Calculated properties

Crystal  Symmetry  Case  observed  Functional  Remark  Result
chalcopyrite cadmium silicon diphosphide  -  -  band gap = 2.3 eV (chalcopyrite)  GW (G0W0 from HSE06)  -  theoretical E_gap 2.05 eV
h-boron nitride  P63/mmc  under +2.4% shear between [11-20] and [0001]  BN (hexagonal (h-BN), P63/mmc): smallest direct gap = 6.45 eV (film, doped, 300 K, photocurrent excitation spectroscopy)  SCAN  -  theoretical minimum direct band gap 5.114 eV
ordered Ba0.5Sr0.5CaSn  Pmn21  -  -  DFT (r2SCAN)  -  harmonic average of the effective mass of holes over crystal directions 0.418 m_0; highest Gamma-point phonon wavenumber of the calculated cell 179.7 cm^-1; BaCaSn–SrCaSn mixing energy (Pnma endmembers as reference) 3.967 meV/atom
MoTi  Cmme  -  -  DFT-PBEsol  -  atomic volume 15.8 Å³ per atom
ZrLi3NaSe4  P-43m  -  -  DFT-PBEsol  -  atomic volume 27.2 Å³ per atom
SnCdAu2Te4  I-42m  -  -  DFT (r2SCAN)  -  DOS within ~0.2 eV of EF 0.065 states/eV per atom
ScAlN2  Pmc21  +0.75% uniaxial strain along [010]  -  DFT-PBEsol  -  theoretical E_gap 1.49 eV
NiIr3Co  Cm  -  -  hybrid DFT (HSE06)  doubtful  ΔHf -0.05 eV/atom
BiSnInPd3  R3  -  -  OFR2  -  DOS within ~0.2 eV of EF 0.384 states/eV per atom
In3Ga3Sb2As3P  Cm  -  -  DFT-PBEsol  -  arithmetic mean of the Voigt and Reuss shear moduli 29.59 GPa; E_Hill 75.52 GPa; highest Gamma-point phonon wavenumber of the calculated cell 324.8 cm^-1; In3Ga3Sb2P4–In3Ga3Sb2As4 mixing energy (Cm endmembers as reference) 4.620 meV/atom; νH 0.276; theoretical Vickers hardness (Hv, empirical model) 4.468 GPa
InTlRb2O4  P2/m  -  -  MACE-MPA-0 (machine-learned potential)  -  arithmetic mean of the Voigt and Reuss shear moduli 31.93 GPa; E_Hill 83.44 GPa; νH 0.307; longitudinal acoustic velocity (polycrystalline average) 4.095 km s⁻¹; transverse acoustic velocity vT in polycrystalline form 2.162 km s⁻¹; elastic Debye temperature θD 280.8 K
V3Au5  Amm2  -  -  DFT (r2SCAN)  -  atomic volume 16.5 Å³ per atom
Hg2Zn4S3Se3  P3m1  -  -  PET-OMAD-S (machine-learned potential)  -  incompressibility 63 GPa
rock salt calcium monotelluride  -  -  bulk modulus = 42 GPa (NaCl type, mean cation polyhedral modulus, equals crystal's by symmetry)  PET-OMAD-S (machine-learned potential)  -  incompressibility 42 GPa
Cu2Sb-type manganese aluminum germanide  P4/nmm  under 15 GPa pressure  -  DFT (r2SCAN)  -  lowest optical phonon frequency at Γ (imaginary shown as negative) 137.4 cm^-1
ordered BSi1.5Ge0.5P  C2  -  -  MACE-MPA-0 (machine-learned potential)  -  arithmetic mean of the Voigt and Reuss shear moduli 55.20 GPa; E_Hill 142.5 GPa; highest Gamma-point phonon wavenumber of the calculated cell 486.1 cm^-1; BSi2P–BGe2P mixing energy (I-42d endmembers as reference) -4.217 meV/atom; νH 0.290; theoretical Vickers hardness (Hv, empirical model) 8.336 GPa
La2Ag3Cu  Cm  -  -  DFT (r2SCAN)  -  room-temperature resistivity 48.1 micro-ohm cm
ordered Ge0.875Si0.125  Cm  under +4.5% shear between [100] and [010]  -  Tersoff (force field)  -  total energy per atom referenced to zero strain 6.936 meV/atom; tangential stress 2.201 GPa
BaLuO6Br  P312  at 6 GPa  -  PBEsol+D3  -  theoretical E_gap 0.75 eV
Pb2AlNaO6  R3  -  -  DFT-PBEsol  -  effective mass of electrons 0.27 m_0
CuMgSrSi2  I-4m2  -  -  DFT-PBEsol  -  lowest optical phonon frequency at Γ (imaginary shown as negative) 116.1 cm^-1; phonon resistivity ρph perpendicular to c at T = 300 K 11.10 micro-ohm cm; phonon contribution to the c-axis resistivity at 300 K 14.25 micro-ohm cm; EPC constant λ 0.202; electronic mean free path ℓ at 300 K 17.71 nm
InB4N3P2  Cm  -  -  DFT-PBEsol  -  theoretical E_gap 0.00 eV
NbAl2LiO6  R3  -  -  DFT (r2SCAN)  -  theoretical minimum direct band gap 4.024 eV
ZrNiAl-type SnPdLa  -  +4.5% strain along the [11-20] axis, no transverse cell relaxation  -  WC  -  theoretical E_gap 0.00 eV